{"formula": "BaSi₄O₉", "sg": "Pbcm, No. 57", "xc": "r2SCAN", "bulk elastic modulus [GPa]": 45}
{"formula": "LiCrF₆", "sg": "R3̄, No. 148", "xc": "r2SCAN+U+rVV10", "bulk elastic modulus [GPa]": 27}
{"formula": "ramsdellite TiO2", "sg": "Pnma", "xc": "r2SCAN", "bulk elastic modulus [GPa]": 89, "experimental value": "bulk modulus = 309 GPa (quasi-hydrostatic compression in a laser-heated diamond anvil cell)"}
{"formula": "TcSi₂₃O₄₇F", "sg": "P1, No. 1", "xc": "r2SCAN", "bulk elastic modulus [GPa]": 34}
{"formula": "CsMg₂RhSb₃O₁₁(OH)", "sg": "P1̄, No. 2", "xc": "r2SCAN", "bulk elastic modulus [GPa]": 106}
{"formula": "Li₃NiFeSc₃O₈", "sg": "R3̄m, No. 166", "xc": "r2SCAN+U", "bulk elastic modulus [GPa]": 133}
{"formula": "RhNb₂O₆", "sg": "P4₂/mnm, No. 136", "xc": "r2SCAN", "bulk elastic modulus [GPa]": 221}
{"formula": "CoNiSi₄", "sg": "P4/mmm, No. 123", "xc": "r2SCAN", "bulk elastic modulus [GPa]": 189}